Simulation summary

With PBEsol, we obtain for the monoclinic CaMgH$_4$(0 0 1) surface (P2$_1$/m, No. 11) (t$_{film}$ = 12.0 Å) an electron affinity (EA) of 2.12 eV.
Calculations on antimony at the niobium position in hexagonal NbWS$_2$Se$_2$ (P-6m2, No. 187) (substitution level 1/4) with PBE+D3(BJ) yield an a-axis lattice constant of 3.238 Å, a length of lattice vector c of 12.99 Å, an avg. dopant–NN distance (6 neighbors) of 2.824 Å and a relative change in mean atomic volume of 2.960 %.
Calculations on the cubic Sc$_2$ZnAl(1 1 0) surface (Fm-3m, No. 225) (t$_{film}$ = 4.7 Å) with PBEsol yield an average nearest-neighbor distance of 2.832 Å, a vertical distance between the film's topmost and bottommost nuclei of 2.771 Å and a shortest interatomic distance of 2.809 Å.
With PBE, we obtain for the monoclinic Cs$_4$NF(0 1 0) surface (C2/m, No. 12) (t$_{film}$ = 4.5 Å) a surface energy γ of 0.07 J/m2.
With PET-OMAD-S (machine-learned potential), we obtain for the neutral boron interstitial in hcp titanium (36-site supercell, all Δμ = 0 relative to the elemental phases) a formation enthalpy of -0.02 eV.
Calculations on the tetragonal Ni$_2$MnGa(1 0 0) surface (I4/mmm, No. 139) (t$_{film}$ = 7.6 Å) with PBE yield an average nearest-neighbor distance of 2.483 Å, a vertical distance between the film's topmost and bottommost nuclei of 5.933 Å and a shortest interatomic distance of 2.409 Å.
With PBE+D3, we obtain for rhombohedral ordered InAl$_{0.5}$Ga$_{0.5}$S$_3$ (R3, No. 146) an incompressibility of 80 GPa.
Calculations on the orthorhombic ordered CdS$_{0.5}$Se$_{0.5}$(1 0 0) surface (Pmn2$_1$, No. 31) (t$_{film}$ = 4.2 Å) with PET-MAD-S 1.6 (machine-learned potential) yield a surface energy γ of 0.33 J/m2.
With PBEsol, we obtain for monoclinic Mg$_2$Zn$_3$CdO$_6$ (Cm, No. 8) (remark: doubtful) a one-third of the trace of the high-frequency dielectric tensor of 4.772 and a mean long-wavelength refractive index of 2.185.
With PBEsol, we obtain for orthorhombic NiCoIrSi$_6$ (Imm2, No. 44) a N(E) within ~0.4 eV of E$_F$ of 0.255 states/eV per atom and a NiCo$_2$Si$_6$–NiIr$_2$Si$_6$ mixing energy (Immm endmembers as reference) of 6.107 meV/atom.
Calculations on hexagonal Zr$_3$Cu$_4$Pb$_2$ (P-62m, No. 189) with optB88-vdW yield a volume of 18.6 Å³ per atom.
With HSE06, we obtain for a (11-20) slab of rhombohedral IGZO (InGaZnO$_4$) (R3m, No. 160) (t$_{film}$ = 4.9 Å) a calculated electronic band gap of 2.66 eV. Experiment gives bulk InGaZnO4 (R-3m) a band gap of 3.27 eV (powder, optical gap).